Computed values

PBEsol run on cubic GaPtZrLi (F-43m), (001) plane strained biaxially by +1.5% (remark: without LO-TO splitting) finished: highest-frequency Γ mode without LO–TO splitting = 385 1/cm
PET-OMat-S (machine-learned potential) run on PdZnIn4 (P4/mmm) finished: G_VRH = 19.17 GPa, aggregate Young's modulus Y (VRH) = 50.55 GPa, elastic constant C11 = 73.41 GPa, elastic constant C12 = 35.74 GPa, elastic constant C13 = 33.81 GPa, elastic constant C33 = 64.56 GPa
rVV10 run on Bi3S3O2 (I4/mmm), +3% uniaxial strain along [100] finished: frequency of the lowest Γ-point optical mode (negative values denote imaginary frequencies) = -32.17 1/cm
r²SCAN run on rhombohedral GaHf2C (R-3m), +0.75% uniaxial deformation along [11-20] finished: average volume per atom = 16.2 Å³ per atom
r²SCAN+D3(BJ) run on NiSe2 (P-3m1), -2.4% biaxial strain in the (0001) plane (remark: without LO-TO splitting) finished: highest-frequency Γ mode without LO–TO splitting = 290 1/cm
PBEsol run on tetragonal ZnAl (I41/amd) finished: average volume per atom = 15.3 Å³ per atom
HSE06 run on tetragonal ZnMo2Ti3 (P4/mmm) finished: average volume per atom = 15.8 Å³ per atom
r²SCAN run on thortveitite-type Sc2Si2O7, under an applied pressure of 12 GPa finished: frequency of the lowest Γ-point optical mode (negative values denote imaginary frequencies) = 135.2 1/cm, directionally averaged lattice thermal conductivity κL at 300 K = 7.219 W m⁻¹ K⁻¹, isotopically pure lattice thermal conductivity κ_pure at 300 K, averaged over x, y and z = 7.228 W m⁻¹ K⁻¹ [expt.: Sc2Si2O7 (C2/m) at ambient pressure: thermal conductivity 9.3 W/(m K) (polycrystal, 295 K, steady-state thermoreflectance)]
HSE06 run on half-Heusler NiZrGe (F-43m) finished: average volume per atom = 16.6 Å³ per atom
r²SCAN+D3(BJ) run on rhombohedral Sb2S2Se (R-3m), under an applied pressure of 1.5 GPa (remark: without LO-TO splitting) finished: highest-frequency Γ mode without LO–TO splitting = 288 1/cm
rVV10 run on trigonal SnHfS2Te2 (P3m1) finished: elastic constant C33 = 40.94 GPa, elastic constant C44 = 8.97 GPa, Hill-averaged Poisson ratio = 0.288
PET-OMAD-S+D3(BJ) (machine-learned potential) run on trigonal Mg2SeCl2 (P-3m1) finished: elastic constant C44 = 13.26 GPa, Hill-averaged Poisson ratio = 0.249
r²SCAN run on SrPdF6 (Fm-3m), on the lattice of CaPdF6 finished: calculated band gap = 2.81 eV
r²SCAN run on monoclinic Cr2V (C2/m) finished: frequency of the lowest Γ-point optical mode (negative values denote imaginary frequencies) = 231.9 1/cm
r²SCAN run on Cs2B2ZrO6 (R-3m) finished: average volume per atom = 15.9 Å³ per atom
PET-OMat-S+D3(BJ) (machine-learned potential) run on B2Ga4As3Sb3 (P3m1) (remark: without LO-TO splitting) finished: highest-frequency Γ mode without LO–TO splitting = 551 1/cm
r²SCAN run on tetragonal Ru3Hf5 (P4/mmm) finished: ρ = 13.79 g/cm^3, ⟨dNN⟩ = 2.798 Å, unit cell dimension a = 3.241 Å, c-axis lattice parameter = 13.71 Å, mean radius of the first coordination shell around the hafnium site = 3.054 Å
GW (G0W0 from r²SCAN) run on Cu2CdGeTe4 (I-42m) finished: calculated smallest direct gap = 0.358 eV
r²SCAN run on rhombohedral Al3YO6 (R3) finished: average volume per atom = 9.6 Å³ per atom
r²SCAN run on rhombohedral TaCu3S3Se (R3m), keeping the Cu3VS3Se lattice finished: ⟨dNN⟩ = 2.319 Å, mean distance between the tantalum site and the 4 closest atoms = 2.341 Å
r²SCAN run on trigonal Al3As2Sb (P3m1) finished: average electron effective mass = 0.21 m_0
LDA run on BaNiSe3 (P63/mmc) finished: calculated band gap = 0.00 eV
PBEsol run on Rh (R-3m) finished: average DOS within approximately ±0.2 eV of the Fermi level = 1.478 states/eV per atom, average Fermi velocity = 4.102 10⁵ m/s
r²SCAN run on orthorhombic Mg2Ca2SiGe (Pmc21) finished: Debye temperature ΘD from the average sound velocity = 456.8 K
PET-MAD-S 1.6+D3(BJ) (machine-learned potential) run on trigonal Al2BP2As (P3m1) (remark: without LO-TO splitting) finished: highest-frequency Γ mode without LO–TO splitting = 698 1/cm
r²SCAN+D3(BJ) run on tetragonal Mo4C3 (I4/mmm) finished: average volume per atom = 11.2 Å³ per atom
PBEsol run on Nb2GaAl3 (R-3m) finished: frequency of the lowest Γ-point optical mode (negative values denote imaginary frequencies) = 88.82 1/cm
r²SCAN run on monoclinic GaInCu2O4 (P2/m) (remark: without LO-TO splitting) finished: highest-frequency Γ mode without LO–TO splitting = 696 1/cm
MACE-MPA-0 (machine-learned potential) run on Sr2NiZnN (P4/mmm) finished: G_VRH = 25.01 GPa, aggregate Young's modulus Y (VRH) = 63.81 GPa, elastic constant C11 = 73.95 GPa, elastic constant C12 = 18.13 GPa, elastic constant C13 = 27.08 GPa, elastic constant C33 = 166.5 GPa
r²SCAN run on tetragonal SnCd2SiAs4 (I-42m) finished: unit cell dimension a = 5.829 Å, c-axis lattice parameter = 12.28 Å, ρ = 5.344 g/cm^3, ⟨dNN⟩ = 2.478 Å, shortest As nearest-neighbour distance = 2.381 Å, maximum first-shell bond length around arsenic = 2.667 Å
SevenNet-0 (machine-learned potential) run on monoclinic VAlGaInAs4 (Pm), +1.6% uniaxial deformation along [100] finished: average volume per atom = 25.1 Å³ per atom
DSH run on orthorhombic Ca2GeSe4 (Ama2) finished: calculated band gap = 3.09 eV